First-principles data

| Formula | Space group | System | measured | Method | Remark | Result |
|---|---|---|---|---|---|---|
| zinc-blende CdS | F-43m | +3% uniaxial strain along [001] | unstrained CdS (F-43m): volume = 24.81 Å³/atom (diffraction) | PBEsol+D3(BJ) | - | volume 24.3 Å³/atom |
| SnNiCuPd | Pmm2, no. 25 | - | - | GGA-PBEsol | - | theoretical band gap 0.00 eV |
| SrKBr3 | P4/mbm, no. 127 | keeping the KSrCl3 lattice | - | GGA-PBE | - | mean distance to the nearest neighbour 2.970 Å; mean distance from the Br site to its 2 nearest neighbours 2.889 Å |
| ScInO3 | R3m, no. 160 | - | - | SevenNet-0+D3(BJ) (machine-learned potential) | without LO-TO splitting | highest zone-center phonon 578 cm-1 |